[PBE+D3(BJ)] trigonal ordered Sn0.5Ge0.5Se2 (space group P-3m1) (remark: without LO-TO splitting): top optical phonon = 271 cm-1
[TPSS] tetragonal ordered Cd0.5Hg0.5O (space group P4/mmm): density of states within about 0.2 eV of the Fermi level = 0.167 states/eV per atom, mean Fermi velocity = 3.500 10⁵ m/s
[HSEsol] MnPS3 (space group C2/m) (remark: not the ground state): largest spin moment on one atom = 4.463 μB; vs experiment: ordered moment 4.43 μB (monoclinic layered, antiferromagnetic, for Mn, neutron powder diffraction)
[r2SCAN] Au4MnWO6 (space group P-1): theoretical gap between filled and empty bands at the mesh's k-points, which can be wider than the band gap (0 if under 0.1 eV) = 0.00 eV
[PBEsol] BiSbSeTe2, free-standing 2D crystal, biaxially strained in plane by +4% (remark: doubtful): electron affinity = 5.1 eV
[r2SCAN] tetragonal TiVO4 (space group I-4m2), starting structure Pmn2_1 (remark: doubtful: it includes the strain energy of another functional's geometry): energy of formation = -2.9 eV/atom
[PET-OMAD-S (machine-learned potential)] tetragonal Cu6TaNbSe8 (space group P-42m): shear modulus (Hill average) = 21.90 GPa, Young's modulus (Hill average) = 54.66 GPa, elastic constant C11 = 75.38 GPa, elastic constant C12 = 16.59 GPa, elastic constant C13 = 16.58 GPa, elastic constant C33 = 75.07 GPa
[LDA] rhombohedral ordered Sc0.8In0.2N (space group R-3m), ε_[11-20] = +0.5%, uniaxial: lattice constant c = 38.48 Å, density = 5.395 g/cm³, mean distance to the nearest neighbour = 2.224 Å, shortest distance from Sc to its first shell of neighbours = 2.204 Å, longest distance from Sc to its first shell of neighbours = 2.240 Å, mean transverse strain = -0.104 %